Calculated properties

HSE gives N substituting for O in Li2O (space group P42/mnm) (1 in 8) a calculated maximum gap around the Fermi energy of 2.224 eV, a calculated E_LUMO − E_HOMO of 2.224 eV, a net magnetic moment of the simulation cell (spin only) of 1 μB and a largest on-site spin moment of 0.712 μB. As measured, undoped Li2O (Fm-3m) has a band gap of 8.0 eV. r²SCAN+rVV10 predicts that Al5InSb6 (space group No. 6) has a calculated maximum gap around the Fermi energy of 1.346 eV and a calculated E_LUMO − E_HOMO of 1.346 eV. B1WC gives a neutral As-on-In antisite defect (site 2 of 2) in ordered In0.5Al0.5P0.25As0.75 (space group No. 156) (32-atom cell) a calculated maximum gap around the Fermi energy of 0.883 eV and a calculated E_LUMO − E_HOMO of 0.883 eV. HSE12 gives a neutral S-site vacancy (site 3 of 3) in a sheet of ordered W0.5Mo0.5S1.5Se0.5 (36-atom cell) a calculated maximum gap around the Fermi energy of 1.931 eV and a calculated E_LUMO − E_HOMO of 1.931 eV. HSE gives Br substituting for S (next to 2 Te and 1 Zr) in a sheet of ZrTeS4 (1 in 48) (remark: doubtful: the cells may differ in a second way, such as a distortion that only some of them made, so their differences needn't come from the stated change) a calculated maximum gap around the Fermi energy of 1.597 eV. HSE gives a neutral Se-site vacancy (next to 4 Pb and 2 Sn) in SnPbSe2 (space group No. 2) (32-atom cell) a calculated maximum gap around the Fermi energy of 0.403 eV and a calculated E_LUMO − E_HOMO of 0.403 eV. HSE gives B incorporated on the Ga sublattice (site 4 of 5) in ordered Ga0.625Al0.375N (space group No. 160) (20% B) a calculated maximum gap around the Fermi energy of 3.545 eV and a calculated E_LUMO − E_HOMO of 3.545 eV. HSE gives SnCdGe2O7 (space group No. 74) a calculated maximum gap around the Fermi energy of 2.470 eV and a calculated E_LUMO − E_HOMO of 2.470 eV.